Calculated properties

[vdW-DF3-opt1] A15 GeV₃: mean atomic volume = 13.1 Å³/atom [experimental value: volume = 13.48 Å³/atom (diffraction)]
[LAK] CaFeO₆Sb₂ (space group R3, No. 146) (remark: doubtful: it includes the strain energy of another functional's geometry): formation energy per atom = -1.88 eV atom⁻¹
[r2SCAN meta-GGA] AuGdOSe (space group P4/nmm, No. 129) (remark: without LO-TO splitting): ω_max(Γ) = 484 cm⁻¹
[SevenNet-0 (machine-learned potential)] MgSnN2 (space group R-3m) (remark: without LO-TO splitting): ω_max(Γ) = 480 cm⁻¹
[WC] AgAu₂In₂Pt (space group R3m, No. 160), under 4.5 GPa: N(E) within ~0.2 eV of EF = 0.378 states/eV per atom
[r2SCAN meta-GGA] Bi₂GeS₂Te₂ (space group Imm2, No. 44), under 2 GPa: longest Te–neighbour distance in the first coordination sphere = 3.343 Å, relative volume variation = -5.249 %
[DFT (PBEsol)] F₆MgRb₂Zn (space group Fm-3m, No. 225), cell parameters taken from Rb₂MgCdF₆: shear modulus (VRH average) = 27.58 GPa, Hill Young's modulus EH = 68.53 GPa, elastic modulus C11 = 69.11 GPa, elastic modulus C12 = 32.02 GPa, elastic modulus C44 = 35.98 GPa
[HSE06 hybrid DFT] C₄CrHfNb₂ (space group C2/m, No. 12): mean atomic volume = 11.1 Å³/atom
[DFT (PBEsol)] CGe₆Si (space group P3m1, No. 156), (0001) biaxial strain, ε = -2.4%: N(E) within ~0.2 eV of EF = 0.090 states/eV per atom, strain energy per atom = 14.05 meV per atom, ⟨σ∥⟩ (tension positive) = -4.845 GPa
[DFT (PBEsol)] double perovskite CaIrO₆Sr₂ (remark: not the ground state): N(E) within ~0.4 eV of EF = 0.348 states/eV per atom, spin polarization near EF = 25.33 %
[AM05] HgMg₄Se₂Te₃ (space group R3m, No. 160), ε_[11-20] = -0.8%, uniaxial: me* = 0.13 m_0
[vdW-DF3-opt2] S₃Se₃TiZr₂ (space group R3, No. 146) (remark: doubtful: it includes the strain energy of another functional's geometry): formation energy per atom = -1.46 eV atom⁻¹